First-principles data

hybrid DFT (HSE06) gives Cl substituting for S (next to 2 La, 3 Tl and 1 Y) in LaYTl2S4 (P2/m) (1 in 16) a theoretical widest gap near the Fermi level of 2.287 eV and a theoretical gap between filled and empty levels of 0.000 eV. hybrid DFT (HSE06) predicts that Sb substituting for Ge in As4 Cd2 Ge1 (Pnma, no. 62) (1 in 4) has a theoretical widest gap near the Fermi level of 0.320 eV and a theoretical gap between filled and empty levels of 0.000 eV. hybrid DFT (HSE06) predicts that Ga3 In2 N6 Sc1 (Cm, no. 8) has a theoretical widest gap near the Fermi level of 2.189 eV and a theoretical gap between filled and empty levels of 2.189 eV. DFT-PBEsol gives Ge1 Si4 (I-4m2, no. 119) a theoretical widest gap near the Fermi level of 0.404 eV and a theoretical gap between filled and empty levels of 0.404 eV. Experiment gives Si0.8Ge0.2 (alloy, amorphous) an optical gap of 1.62 eV (film, hydrogenated (a-Si1-xGex:H), glow discharge). hybrid DFT (HSE06) gives Cd1 O2 Zn1 (Cmmm, no. 65) a theoretical widest gap near the Fermi level of 1.575 eV and a theoretical gap between filled and empty levels of 1.575 eV. BEEF-vdW predicts that a neutral single vacancy (site 3 of 7) in Si (silicon) (P222$_1$, no. 17) (72-atom cell) has a theoretical widest gap near the Fermi level of 0.256 eV and a theoretical gap between filled and empty levels of 0.256 eV. Measurements on undoped Si (diamond, Fd-3m) find a band gap of 1.11 eV (298 K). AK13 gives O substituting for N (next to 6 Sc) in Sc6AlN7 (R-3) (1 in 14) a theoretical widest gap near the Fermi level of 1.081 eV and a theoretical gap between filled and empty levels of 0.000 eV. r2SCAN0 gives a neutral Y-on-Ru antisite (site 1 of 2) in Y3RuO6 (R-3) (40-atom cell) (remark: doubtful) a theoretical widest gap near the Fermi level of 2.259 eV. hybrid DFT (HSE06) predicts that B20 iron monosilicide has a theoretical widest gap near the Fermi level of 1.495 eV and a theoretical gap between filled and empty levels of 1.495 eV. In experiments on FeSi (P213), the band gap is 0.06 eV (B20 cubic chiral, single crystal, electrical resistivity). HISS predicts that K substituting for Na in Ag2 Na2 Se4 Th1 (C2/m, no. 12) (1 in 8) has a theoretical widest gap near the Fermi level of 2.330 eV and a theoretical gap between filled and empty levels of 2.330 eV. r2SCAN+D4 gives S substituting for Br (6-fold site) in Ba1 Br5 Cs1 Li2 (P4/mmm, no. 123) (1 in 20) a theoretical widest gap near the Fermi level of 3.799 eV and a theoretical gap between filled and empty levels of 0.000 eV. hybrid DFT (HSE06) predicts that Ac1 I6 K1 Na2 (R3, no. 146) has a theoretical widest gap near the Fermi level of 4.982 eV and a theoretical gap between filled and empty levels of 4.982 eV. hybrid DFT (HSE06) gives SnGe7 (P-4m2) a theoretical widest gap near the Fermi level of 0.339 eV and a theoretical gap between filled and empty levels of 0.339 eV. Experiment gives SnGe7 (alloy, Fd-3m) a band gap of 0.46 eV (film, 295 K, photoluminescence peak). HISS gives a neutral Al-on-As antisite (site 2 of 3) in Al7P2As5 (I-4m2) (70-atom cell) a theoretical widest gap near the Fermi level of 1.090 eV, a theoretical gap between filled and empty levels of 1.090 eV, a net spin moment of the cell of 2 μB and a largest spin moment on one atom of 0.378 μB. hybrid DFT (HSE06) predicts that Au substituting for Mg in Bi2 Mg1 O6 (P4$_2$/mnm, no. 136) (1 in 4) (remark: doubtful: the moment doesn't fit the electron count, so bands are partly filled on this k-mesh) has a theoretical widest gap near the Fermi level of 0.350 eV, a theoretical gap between filled and empty levels of 0.000 eV, a net spin moment of the cell of 1.25 μB and a largest spin moment on one atom of 0.543 μB. When Bi2 Mg1 O6 (P42/mnm) is measured, the optical gap is 1.8 eV (at an unstated temperature, on a degenerate n-type polycrystal). vdW-DF3-opt2 gives Ca substituting for Ba (6-fold site) in palmierite-type Ba$_3$Nb$_2$O$_8$ (R-3m, no. 166) (1 in 12) a theoretical widest gap near the Fermi level of 4.342 eV and a theoretical gap between filled and empty levels of 4.342 eV. hybrid DFT (HSE06) gives Cd1 Cs2 S2 (Ibam, no. 72) a theoretical widest gap near the Fermi level of 3.267 eV and a theoretical gap between filled and empty levels of 3.267 eV. DD-RSH-CAM predicts that InAl3P2As2 (P-4m2) has a theoretical widest gap near the Fermi level of 2.065 eV and a theoretical gap between filled and empty levels of 2.065 eV. HSE06+D3(BJ) gives Cd substituting for Zn in β-zinc oxalate (1 in 4) a theoretical widest gap near the Fermi level of 5.056 eV and a theoretical gap between filled and empty levels of 5.056 eV. DFT-PBEsol predicts that N substituting for O (3-fold site) in BaHfV2O8 (P-3m1) (12.5% N) has a theoretical widest gap near the Fermi level of 2.086 eV and a theoretical gap between filled and empty levels of 0.000 eV. hybrid DFT (HSE06) gives a neutral Na vacancy in NaLuRuH6 (F-43m) (36-atom cell) a theoretical widest gap near the Fermi level of 3.086 eV, a theoretical gap between filled and empty levels of 0.000 eV, a net spin moment of the cell of 1 μB and a largest spin moment on one atom of 0.220 μB. GW (G₀W₀@r2SCAN) gives AgAlS2 (R-3m) a theoretical widest gap near the Fermi level of 2.722 eV and a theoretical gap between filled and empty levels of 2.722 eV. Experimentally, AgAlS2 (I-42d) has a band gap of 3.13 eV (single crystal, room-temperature gap). DD-PBE0 predicts that a neutral native Be interstitial in B1 Be2 F2 H4 N1 O3 (R3, no. 146) (52-atom cell) has a theoretical widest gap near the Fermi level of 9.715 eV and a theoretical gap between filled and empty levels of 9.715 eV. Experimentally, undoped B1 Be2 F2 H4 N1 O3 (R32) has an optical gap of 8.12 eV (UV absorption edge). r2SCAN+D3(BJ) predicts that a neutral Ca vacancy in Ca2CdI6 (C2/m) (27-atom cell) has a theoretical widest gap near the Fermi level of 2.107 eV and a theoretical gap between filled and empty levels of 0.556 eV. hybrid DFT (HSE06) gives Al1 N8 Sc7 (P2/m, no. 10) a theoretical widest gap near the Fermi level of 1.090 eV and a theoretical gap between filled and empty levels of 1.090 eV. HSE06+SOC predicts that P substituting for Te in Cd4 Mn1 Se4 Te1 (I-4, no. 82) (1 in 4) has a theoretical widest gap near the Fermi level of 1.127 eV, a net spin moment of the cell of 18.99 μB, a largest spin moment on one atom of 4.448 μB and a largest orbital moment on one atom, in size of 0.047 μB. r2SCAN0 predicts that Cl substituting for S (site 1 of 4) in Cr5 Cs1 S8 (C2/m, no. 12) (6.25% Cl) (remark: not the ground state) has a theoretical widest gap near the Fermi level of 1.214 eV, a net spin moment of the cell of 31 μB and a largest spin moment on one atom of 3.390 μB. PBEsol+D3(BJ) predicts that Mg2Cd2ZnTe5 (I-4m2) has a theoretical widest gap near the Fermi level of 1.190 eV and a theoretical gap between filled and empty levels of 1.190 eV. hybrid DFT (HSE06) gives neutral antisite Zn on the Al sublattice (site 2 of 2) in Al2 O6 Sn1 Zn1 (R3, no. 146) (40-atom cell) a theoretical widest gap near the Fermi level of 4.202 eV, a theoretical gap between filled and empty levels of 0.000 eV, a net spin moment of the cell of 1 μB and a largest spin moment on one atom of 0.136 μB. M05-2X predicts that Pb substituting for Si (site 2 of 3) in breyite (calcium metasilicate) (1 in 6) has a theoretical widest gap near the Fermi level of 7.661 eV and a theoretical gap between filled and empty levels of 7.661 eV. hybrid DFT (HSE06) predicts that Rh substituting for Mg in NiAs-type magnesium telluride (P6$_3$/mmc, no. 194) (1 in 18) has a theoretical widest gap near the Fermi level of 0.301 eV, a theoretical gap between filled and empty levels of 0.000 eV, a net spin moment of the cell of 1 μB and a largest spin moment on one atom of 0.841 μB. In the lab, undoped MgTe (phase not stated) shows a band gap of 3.6 eV. DD-r2SCANH predicts that a neutral S vacancy (site 2 of 5) in Ga8 S5 Se3 (P3m1, no. 156) (48-atom cell) has a theoretical widest gap near the Fermi level of 1.442 eV and a theoretical gap between filled and empty levels of 1.442 eV.